DFT results

* Ba2GaAlTe5 in Cmc21, orthorhombic: r2SCAN+rVV10 theoretical smallest direct band-gap energy E_g,dir 0.91 eV, theoretical band gap with SOC 0.65 eV
* tellurium trioxide (TeO3) in C2/m, monoclinic: r2SCAN+rVV10 theoretical smallest direct band-gap energy E_g,dir 3.04 eV, theoretical band gap with SOC 2.83 eV; vs experiment: TeO3 (R-3c): optical gap = 3.1 eV (at an unstated temperature, by diffuse reflectance)